Relaxed structures from a DFT study of Fe on Mo's site in MoSe2 (P63/mmc)

They can include metastable forms and reference structures, such as a clean host or a free molecule. Learned potentials proposed many of the starting structures, and made any amorphous part.

A periodic cell (FeMo17Se36, charge -1, net moment 5 μB), relaxed in DD-RSH-CAM with forces of up to 0.22 eV/Å left:
54
Lattice="9.916 0 0 4.958 8.5875 0 0 0 13.0926" pbc="T T T"
Se 1.683 0.936 1.641
Se 4.966 0.94 1.605
Se 8.231 0.928 1.623
Se 9.921 3.893 1.638
Se 4.963 6.668 1.633
Se 8.268 6.707 1.606
Se 11.565 6.71 1.606
Se 3.287 3.807 1.657
Se 6.636 3.808 1.653
Mo 3.372 1.863 3.269
Mo 6.564 1.874 3.27
Fe 9.846 1.878 3.269
Mo 4.959 4.759 3.27
Mo 8.265 4.861 3.27
Mo 11.574 4.866 3.27
Mo 6.624 7.58 3.269
Mo 9.912 7.642 3.27
Mo 13.208 7.576 3.27
Se 1.682 0.936 4.897
Se 4.965 0.938 4.934
Se 8.231 0.927 4.915
Se 3.287 3.806 4.882
Se 6.636 3.807 4.887
Se 9.921 3.892 4.902
Se 4.963 6.668 4.907
Se 8.268 6.707 4.934
Se 11.566 6.709 4.934
Se 3.306 1.909 8.177
Se 6.613 1.909 8.177
Se 9.918 1.911 8.178
Se 4.959 4.77 8.178
Se 8.265 4.771 8.177
Se 11.57 4.771 8.176
Se 6.611 7.635 8.178
Se 9.918 7.636 8.18
Se 13.224 7.635 8.178
Mo 1.658 0.958 9.816
Mo 4.963 0.961 9.816
Mo 8.269 0.959 9.816
Mo 3.309 3.82 9.816
Mo 6.617 3.82 9.816
Mo 9.921 3.823 9.816
Mo 4.963 6.683 9.816
Mo 8.267 6.683 9.816
Mo 11.576 6.683 9.816
Se 3.306 1.909 11.456
Se 6.614 1.909 11.455
Se 9.918 1.91 11.454
Se 4.959 4.769 11.454
Se 8.265 4.771 11.454
Se 11.57 4.772 11.455
Se 6.612 7.635 11.455
Se 9.919 7.635 11.452
Se 13.224 7.635 11.454

A periodic cell (FeMo17Se36, net moment 2 μB), relaxed in HSE06 with forces of up to 0.17 eV/Å left:
54
Lattice="9.916 0 0 4.958 8.5875 0 0 0 13.0926" pbc="T T T"
Se 1.72 0.897 1.633
Se 4.986 0.933 1.609
Se 3.266 3.8 1.649
Se 6.57 3.841 1.62
Se 4.961 6.693 1.644
Se 8.289 6.66 1.605
Se 11.559 6.687 1.61
Se 8.317 1.008 1.712
Se 9.878 3.815 1.658
Mo 3.346 1.856 3.27
Fe 9.963 1.886 3.269
Mo 6.559 1.951 3.271
Mo 4.929 4.768 3.269
Mo 8.183 4.791 3.269
Mo 11.535 4.806 3.27
Mo 6.678 7.578 3.269
Mo 9.927 7.615 3.27
Mo 13.191 7.608 3.269
Se 8.318 1.008 4.827
Se 1.72 0.896 4.907
Se 4.985 0.931 4.931
Se 3.267 3.8 4.89
Se 6.57 3.842 4.921
Se 9.88 3.815 4.883
Se 4.961 6.693 4.894
Se 8.289 6.659 4.934
Se 11.56 6.687 4.928
Se 3.305 1.906 8.18
Se 6.611 1.908 8.18
Se 9.917 1.906 8.18
Se 4.954 4.77 8.18
Se 8.262 4.768 8.18
Se 11.566 4.768 8.179
Se 6.61 7.63 8.181
Se 9.916 7.632 8.182
Se 13.22 7.634 8.18
Mo 1.657 0.957 9.816
Mo 4.961 0.959 9.817
Mo 8.268 0.96 9.816
Mo 3.306 3.82 9.816
Mo 6.612 3.822 9.816
Mo 9.919 3.819 9.816
Mo 4.96 6.684 9.816
Mo 8.266 6.681 9.816
Mo 11.572 6.682 9.816
Se 3.304 1.905 11.453
Se 6.612 1.907 11.452
Se 9.918 1.905 11.452
Se 4.954 4.77 11.451
Se 8.262 4.767 11.452
Se 11.567 4.768 11.453
Se 6.61 7.63 11.452
Se 9.916 7.631 11.45
Se 13.22 7.633 11.452

A periodic cell (FeMo17Se36, charge +2), relaxed in DD-RSH-CAM:
54
Lattice="9.916 0 0 4.958 8.5875 0 0 0 13.0926" pbc="T T T"
Se 1.691 0.918 1.641
Se 4.975 0.945 1.607
Se 3.297 3.814 1.646
Se 6.623 3.827 1.638
Se 9.909 3.889 1.627
Se 4.97 6.671 1.636
Se 8.291 6.698 1.607
Se 11.568 6.702 1.607
Se 8.291 0.963 1.677
Mo 3.353 1.885 3.272
Mo 6.575 1.908 3.272
Fe 9.951 1.939 3.273
Mo 4.959 4.765 3.273
Mo 8.255 4.835 3.273
Mo 11.572 4.827 3.273
Mo 6.658 7.586 3.273
Mo 9.932 7.646 3.273
Mo 13.204 7.592 3.274
Se 1.695 0.917 4.907
Se 4.975 0.945 4.939
Se 8.29 0.964 4.869
Se 3.297 3.813 4.899
Se 6.62 3.828 4.908
Se 9.909 3.884 4.916
Se 4.972 6.675 4.909
Se 8.291 6.698 4.938
Se 11.568 6.701 4.938
Se 3.315 1.917 8.186
Se 6.624 1.917 8.186
Se 9.928 1.918 8.188
Se 4.969 4.779 8.187
Se 8.273 4.78 8.187
Se 11.58 4.779 8.187
Se 6.621 7.641 8.187
Se 9.928 7.641 8.189
Se 13.233 7.642 8.187
Mo 1.67 0.965 9.818
Mo 4.975 0.967 9.817
Mo 8.283 0.967 9.819
Mo 3.323 3.828 9.819
Mo 6.628 3.828 9.818
Mo 9.932 3.829 9.819
Mo 4.975 6.691 9.82
Mo 8.28 6.691 9.819
Mo 11.588 6.69 9.82
Se 3.318 1.913 11.45
Se 6.624 1.913 11.45
Se 9.93 1.914 11.449
Se 9.928 7.639 11.448
Se 4.971 4.775 11.451
Se 8.275 4.776 11.451
Se 11.582 4.775 11.451
Se 6.623 7.638 11.451
Se 13.235 7.639 11.451

A periodic cell (FeMo17Se36, charge -1, net moment 3 μB), relaxed in DD-RSH-CAM with forces of up to 0.13 eV/Å left:
54
Lattice="9.916 0 0 4.958 8.5875 0 0 0 13.0926" pbc="T T T"
Se 1.714 0.872 1.635
Se 5.003 0.891 1.612
Se 8.301 0.894 1.643
Se 9.946 3.872 1.618
Se 4.994 6.603 1.628
Se 8.3 6.663 1.603
Se 11.612 6.664 1.609
Se 3.314 3.745 1.655
Se 6.668 3.756 1.656
Mo 3.384 1.802 3.269
Mo 6.606 1.822 3.27
Fe 9.954 1.925 3.276
Mo 4.984 4.708 3.27
Mo 8.299 4.823 3.271
Mo 11.59 4.809 3.27
Mo 6.642 7.514 3.27
Mo 13.256 7.527 3.271
Mo 9.95 7.596 3.27
Se 1.718 0.869 4.908
Se 5.002 0.89 4.928
Se 8.297 0.891 4.9
Se 3.314 3.744 4.883
Se 6.666 3.756 4.885
Se 9.947 3.874 4.926
Se 4.995 6.602 4.912
Se 8.3 6.663 4.937
Se 11.612 6.662 4.931
Se 3.292 1.913 8.178
Se 6.6 1.912 8.178
Se 9.904 1.915 8.178
Se 4.945 4.773 8.179
Se 8.251 4.776 8.178
Se 11.556 4.776 8.177
Se 6.597 7.639 8.179
Se 9.904 7.64 8.181
Se 13.211 7.64 8.178
Mo 1.646 0.96 9.817
Mo 4.952 0.962 9.817
Mo 8.258 0.961 9.817
Mo 3.297 3.821 9.817
Mo 6.604 3.821 9.817
Mo 9.909 3.825 9.817
Mo 4.951 6.684 9.817
Mo 8.254 6.685 9.817
Mo 11.565 6.685 9.816
Se 3.292 1.912 11.457
Se 6.601 1.912 11.456
Se 9.904 1.915 11.456
Se 4.946 4.772 11.455
Se 8.251 4.776 11.454
Se 11.557 4.776 11.456
Se 6.597 7.639 11.456
Se 9.906 7.638 11.452
Se 13.211 7.639 11.455

A periodic cell (FeMo17Se36, charge -1, atomic moments summing to 2.9 μB), relaxed in r2SCAN+rVV10 with forces of up to 0.16 eV/Å left:
54
Lattice="9.916 0 0 4.958 8.5875 0 0 0 13.0926" pbc="T T T"
Se 4.92 0.902 1.586
Se 8.244 0.91 1.631
Se 3.241 3.757 1.636
Se 6.57 3.774 1.609
Se 4.921 6.611 1.602
Se 8.23 6.645 1.603
Se 11.52 6.638 1.594
Se 1.563 0.928 1.683
Se 9.87 3.755 1.653
Mo 3.296 1.822 3.282
Mo 6.532 1.873 3.254
Fe 10.039 1.958 3.312
Mo 4.909 4.712 3.271
Mo 8.189 4.759 3.269
Mo 11.508 4.768 3.285
Mo 6.57 7.529 3.269
Mo 13.183 7.533 3.253
Mo 9.88 7.596 3.269
Se 8.315 0.951 4.833
Se 1.591 0.914 4.888
Se 3.251 3.763 4.925
Se 6.573 3.764 4.921
Se 9.877 3.776 4.904
Se 4.912 6.62 4.926
Se 8.231 6.644 4.94
Se 11.538 6.667 4.943
Se 4.95 0.901 4.951
Se 3.311 1.911 8.157
Se 6.62 1.909 8.156
Se 9.921 1.912 8.158
Se 4.964 4.773 8.159
Se 8.269 4.772 8.159
Se 11.573 4.774 8.156
Se 6.615 7.637 8.159
Se 9.923 7.637 8.161
Se 13.228 7.639 8.156
Mo 1.664 0.962 9.816
Mo 4.971 0.963 9.817
Mo 8.275 0.961 9.819
Mo 3.315 3.823 9.816
Mo 6.623 3.821 9.818
Mo 9.928 3.825 9.817
Mo 4.968 6.687 9.818
Mo 8.274 6.686 9.818
Mo 11.583 6.686 9.817
Se 3.311 1.911 11.477
Se 6.619 1.908 11.48
Se 9.922 1.912 11.476
Se 4.963 4.771 11.475
Se 8.27 4.772 11.477
Se 11.575 4.773 11.477
Se 6.615 7.638 11.477
Se 9.924 7.636 11.475
Se 13.228 7.638 11.48
